- LuAsO3 (space group Pnma): hybrid DFT (HSE06) calculated direct band gap 4.45 eV, density 7.45 g/cm3, decomposition energy ΔE_d (compound minus competing phases) 86 meV per atom
- LiBaAl3N4 (space group P42/m): an estimate of Ce³⁺'s light (PBEsol ΔSCF and a learned potential's force constants) Ce(III) luminescence Stokes shift (est.) 0.08 eV, estimated FWHM of each of the two Ce³⁺ emission bands at 300 K 128 meV
- KAg2Se2 (space group I4/mmm), (001) surface, slab: large: DFT (r2SCAN) DFT-r2SCAN COOH adsorption energy -0.78 eV
- Ga4Si3P3N13 (space group P-43n): hybrid DFT (HSE06) calculated direct band gap 4.33 eV